Simulation summary

- Mn5Ir2 (C2/m): DFT (r2SCAN) ρ 11.19 g/cm3, ΔE vs. competing phases 23 meV atom⁻¹, cohesive energy 4.70 eV per atom, Fermi-level density of states 0.30 per eV per atom
- cubic double perovskite Ba2YbTaO6: r²SCAN+rVV10 (remark: the magnetic order is undecided) net spin moment 0.10 μB per atom
- K2Cu2ThSe4 (C2/m): DFT (r2SCAN) net spin moment 0.00 μB per atom
- AgGaTeSe (Cc): DFT (r2SCAN) mean atomic volume 27.7 A^3/atom
- Rh2ZnGa (P4/mmm): DFT (r2SCAN) bulk modulus B0 206 GPa
- L12 CoPt3: DFT (r2SCAN) net spin moment 0.77 μB per atom [measured: saturation moment per atom 0.7 μB]
- SbTe5 (P2/m), (10-2) surface: r²SCAN+rVV10 (remark: perhaps lowered by a distortion) surface energy per unit area 0.30 J/m2
- Cu7Ge (P2_1/m), (001)-oriented surface: DFT (r2SCAN) surface energy per unit area 1.32 J/m2
- CaTeO4 (calcium tellurate) (Pbcn): r²SCAN+U, scaled to measurement r²SCAN+U emission energy Eem of Mn²⁺ 2.19 eV
- DyCuAl3 (I4mm): revTPSS (remark: 4f levels left out) calculated energy band gap 0.00 eV
- Sr24Ti7GeO40 (I-4m2): r²SCANh calculated energy band gap 4.40 eV
- MgBeSe2 (I-42d): r²SCAN+rVV10 ΔHf -1.16 eV per atom